First-principles data

Ga<sub>2</sub>MoSc (Pmm2), +1% biaxial strain in the (001) plane by PET-OMat-S (machine-learned potential) -> V/N 17.6 Å³ per atom
Ba2SnTiO6 (Fm-3m), -1% biaxial strain in the (001) plane by rigid-ion Morse (force field) -> V/N 13.3 Å³ per atom
PtTiSiGe (Pmc2<sub>1</sub>) by PET-OMAD-S (machine-learned potential) (remark: doubtful: it relaxed to a cell whose proportions differ from the given one's by over 8%) -> V/N 15.4 Å³ per atom
Al<sub>2</sub>SiO<sub>5</sub> (Cmcm) by PBEsol -> V/N 9.3 Å³ per atom [experimental value: Al2SiO5 (P-1): volume 9.19 Å³/atom (diffraction)]